Y3Os8B6 (Fmmm): theory against experiment

Band gap. Calculations give 0.00 eV with r2SCAN+rVV10, 0.00 eV with GGA-PBE and 0.00 eV with r2SCAN meta-GGA. In the lab it is 0 eV (a metal, no gap).